Simulation summary

trigonal Ba3NiTa2O9 (space group P-3m1) by revPBE -> energy of formation -2.6 eV/atom
vacancy-ordered double perovskite Cs2TeI6 by PBE0 -> calculated least direct gap 2.93 eV
orthorhombic CuGeO3 (space group Pmma) by r2SCAN+U+rVV10 -> lattice constant a 8.215 Å, lattice constant b 2.947 Å, lattice constant c 4.806 Å; vs expt.: a = 4.796, b = 8.466, c = 2.94 Å (orthorhombic, paramagnetic undimerized, 295 K, Pbmm setting, X-ray and neutron powder diffraction, on the paper's own axes)
monoclinic Li3BO3 (space group P21/c) by r2SCAN+D4 -> volume 9 Å³/atom; vs expt.: volume = 8.74 Å³/atom (diffraction)
GaMo4S8 (space group F-43m) by OFR2 -> spin moment of Mo 0.16 μB
B1 CaSe by HSE06 (remark: without LO-TO splitting) -> top optical phonon 177 cm-1; vs expt.: highest zone-centre phonon = 168 cm⁻¹ (single crystal, infrared reflection)
C15 HfV2 (space group Fd-3m) by BEEF-vdW -> net moment 0.0 μB/atom
spinel CuRh2S4 (space group Fd-3m) by revPBE -> lattice constant a 9.932 Å; vs expt.: a = 9.79 Å (cubic spinel, ceramic, X-ray diffraction)
hexagonal Na2O2 (space group P-62m) by rVV10 -> volume 12 Å³/atom; vs expt.: volume = 12.40 Å³/atom (diffraction)
tetragonal Zr2Co (space group I4/mcm) by vdW-DF2 -> volume 20 Å³/atom; vs expt.: volume = 18.62 Å³/atom (diffraction)
triclinic Ag6Mo10O33 (space group P-1) by HSE06+D3 -> lattice constant a 7.487 Å, lattice constant b 8.209 Å, lattice constant c 11.249 Å, cell angle α 82.63 degrees, cell angle β 77.42 degrees, cell angle γ 73.71 degrees
rock-salt CaTe (space group Fm-3m) by BEEF-vdW -> volume 34 Å³/atom; vs expt.: volume = 31.93 Å³/atom (diffraction)
trigonal Bi4GeTe7 (space group P-3m1), structure from r2SCAN with the rVV10 vdW correction by DD-RSH-CAM -> calculated least direct gap 0.79 eV; vs expt.: band gap = 0.22 eV (0 K, intrinsic conductivity against temperature)
rhombohedral Zn2GeO4 by r2SCAN -> calculated least direct gap 2.73 eV; vs expt.: band gap = 4.68 eV
pyrite-type RhSe2 by r2SCANh -> energy of formation -0.5 eV/atom
orthorhombic CsSCN (space group Pnma) by LDA -> bulk modulus 19 GPa; vs expt.: bulk modulus = 13.2 GPa (adiabatic)
monoclinic Cs2ZnGe3S8 (space group P21/c) by AM05 -> volume 30 Å³/atom; vs expt.: volume = 27.55 Å³/atom (293 K, diffraction)
Y-211 (BaY2CuO5) by RPBE -> lattice constant a 12.342 Å, lattice constant b 5.748 Å, lattice constant c 7.350 Å; vs expt.: a = 12.181, b = 5.658, c = 7.132 Å (diffraction, on the paper's own axes)
vacancy-ordered double perovskite Cs2SnBr6 by r2SCAN+D4 -> calculated least direct gap 1.76 eV
trigonal EuCd2P2 (space group P-3m1) by r2SCAN0 -> volume 23 Å³/atom
cubic Mo (space group Im-3m) by revTPSS -> longitudinal speed of sound 6.66 km/s, transverse speed of sound 3.57 km/s, Debye temperature 476 K; vs expt.: longitudinal speed of sound = 6.37 km/s (bcc, at 2.25 MHz), transverse speed of sound = 3350 m/s (298 K), Debye temperature = 460 K (calorimetric, low-temperature specific heat)
monoclinic Tl2BiP2S7 (space group C2/c), structure from r2SCAN with the rVV10 vdW correction by G0W0 from r2SCAN, plus r2SCAN's shift by spin-orbit coupling -> calculated band gap 2.7 eV
hexagonal Mn5Si3 (space group P63/mcm) by PBE -> energy of formation -0.3 eV/atom; vs expt.: formation enthalpy = -48 kcal/mol, or -0.26 eV/atom (D88, 298 K)
M'-YTaO4 by PBE -> volume 13 Å³/atom; vs expt.: volume = 12.21 Å³/atom (diffraction)
orthorhombic Na3VB6O13 (space group P212121) by optB88-vdW -> volume 11 Å³/atom; vs expt.: volume = 10.77 Å³/atom (273 K, diffraction)
chalcopyrite ZnSnAs2 (space group I-42d) by optB88-vdW -> bulk modulus 54 GPa
D022 VNi3 by r2SCAN+D4 -> net moment 0.0 μB/atom
cotunnite-type SnCl2 (space group Pnma) by vdW-DF3-opt2 -> energy of formation -1.2 eV/atom; vs expt.: formation enthalpy = -325.1 kJ/mol, or -1.123 eV/atom (298 K, tabulated standard enthalpy of formation)
Ba2BiInSe5 (space group Cmc21), on the r2SCAN+rVV10 structure by LC-ωPBE -> calculated band gap 6.0 eV; vs expt.: band gap = 1.4 eV
CeSn3 (space group Pm-3m) by BLYP -> volume 29 Å³/atom; vs expt.: volume = 26.14 Å³/atom (diffraction)
WAl4 (space group Cm) by B3LYP -> energy of formation -0.3 eV/atom
scheelite-type NaIO4 (space group I41/a) by PBE0 -> lattice constant a 5.374 Å, lattice constant c 11.960 Å; vs expt.: a = 5.331, c = 11.954 Å (tetragonal)